Calculated properties

In4SeS3 in Cc / DFT-r2SCAN / electronic permittivity by r2SCAN 8.58
beta-copper aluminum dioxide / DFT-r2SCAN / electronic permittivity by r2SCAN 4.20 [experiment: CuAlO2 (R-3m): electronic permittivity = 3.6 (single crystal, along c, refractive index from interference fringes)]
KNa3Li4(O2)4 in P-3m1 / DFT-r2SCAN / electronic permittivity by r2SCAN 2.55
AlO3Rh in R3c / DFT-r2SCAN / electronic permittivity by r2SCAN 6.96
BaBiMg2Sb in P2/m / DFT-r2SCAN / electronic permittivity by r2SCAN 9.54
WBSe3 in R3m / DFT-r2SCAN / electronic permittivity by r2SCAN 9.84
NNbO3Ti in P21 / DFT-r2SCAN / electronic permittivity by r2SCAN 8.06
BaTe3O8 in P42/m / DFT-r2SCAN / electronic permittivity by r2SCAN 4.69